DFT results

According to rev-vdW-DF2, Pb substituting for Bi (Pb_Bi) in Al2BiLaO6 (R3) (1 in 4) (remark: doubtful: it includes the strain energy of another functional's geometry) has a substitution energy E_sub of 1.1 eV. At the r²SCAN0 level, In2Hg4AuLiS8 (Pm) shows a computed electronic band gap of 2.5 eV. According to B1WC, wurtzite cadmium(II) telluride (P6_3mc) has a computed largest spacing between adjacent energy levels near the Fermi level of 1.721 eV and a computed HOMO-LUMO gap of 1.721 eV. Experiment gives CdTe (wurtzite, P63mc) a band gap of 1.53 eV (nanostructure, micro-photoluminescence). According to r2SCAN, a neutral vanadium antisite on the Mn site in a sheet of Mn3VTe8 (36-atom cell) has a work function Φ of 5.1 eV. According to PBEsol, Pd2CoSb8 (P-1) has an E_f of -0.2 eV atom⁻¹. According to HSE06, Cl substituting for S (Cl_S) in TiCu2AgS4 (I-42m) (1 in 16) has a density of states N(E) averaged over approximately EF ± 0.4 eV of 0.473 states/eV per atom. At the PBEsol level, the (11-20) surface of La2BiS (R-3m) (10.9 Å film) shows a density of states N(E) averaged over approximately EF ± 0.2 eV of 0.426 states/eV per atom. At the MACE-MPA-0 (machine-learned potential) level, Cu2La2CaO6 (I4/mmm) shows a wavenumber of the lowest-lying optical phonon at the Brillouin zone centre (negative if imaginary) of 34.65 cm-1.